Formula; Symmetry; System; Theory; Result; measured
In; I4/mmm; -; r2SCAN; "lattice constant a 3.294 Å; lattice constant c 4.844 Å; density 7.255 g/cm³; mean distance to the nearest neighbour 3.294 Å; shortest distance from In to another atom 3.294 Å"; a = 4.598 Å (tetragonal, 298 K, face-centred cell), density = 7.31 g/cm³ (face-centred tetragonal, 293 K)
Nb₅Te₄; I4/m; biaxially strained by +1% in the (001) plane; r2SCAN; "lattice constant a 10.48 Å; lattice constant c 3.670 Å; density 8.040 g/cm³; mean distance to the nearest neighbour 2.818 Å; shortest distance from Nb to its first shell of neighbours 2.800 Å; longest distance from Nb to its first shell of neighbours 3.041 Å"; unstrained Nb5Te4 (I4/m): a = 10.231, c = 3.719 Å (diffraction)
CuBiO₂; P2₁/m; biaxially strained by -2.25% in the (001) plane; PBEsol; "lattice constant a 5.898 Å; lattice constant b 3.504 Å; lattice constant c 6.628 Å; density 8.088 g/cm³; mean distance to the nearest neighbour 1.909 Å; shortest distance from Bi to its first shell of neighbours 2.192 Å"; -
Ag₂HgSnSe₄; Pmn2₁; uniaxial [010] strain of +1%; r2SCAN; "lattice constant a 8.433 Å; lattice constant b 7.574 Å; lattice constant c 7.084 Å; density 6.245 g/cm³; mean distance to the nearest neighbour 2.591 Å; shortest distance from Ag to its first shell of neighbours 2.631 Å"; "Ag2HgSnSe4 (Pmn21): a = 8.461, b = 7.34, c = 6.99 Å (diffraction, on the paper's own axes); unstrained Ag2HgSnSe4 (orthorhombic, Pmn21): density = 6.523 g/cm³ (calculated from X-ray cell)"
Nb₃VAs₄Te₄; C2; under an applied pressure of 4 GPa; r2SCAN; "lattice constant a 6.443 Å; lattice constant b 12.71 Å; lattice constant c 6.445 Å; density 7.756 g/cm³; mean distance to the nearest neighbour 2.699 Å; shortest distance from V to its first shell of neighbours 2.733 Å"; -
MnGeO2; Cmc21; +1% biaxial strain in the (010) plane; r²SCAN+rVV10; "lattice constant a 3.066 Å; lattice constant b 14.69 Å; lattice constant c 4.755 Å; density 4.949 g/cm³; mean distance to the nearest neighbour 1.932 Å; shortest distance from Ge to its first shell of neighbours 1.902 Å"; -
UPdSb₂; P4/nmm; -; PBEsol; "lattice constant a 4.304 Å; lattice constant c 9.435 Å; density 11.17 g/cm³; mean distance to the nearest neighbour 2.910 Å"; -
Hf₃Fe; Cmcm; -; r2SCAN; "lattice constant a 3.218 Å; lattice constant b 10.82 Å; lattice constant c 8.753 Å; density 12.89 g/cm³; mean distance to the nearest neighbour 2.554 Å; shortest distance from Fe to another atom 2.541 Å"; -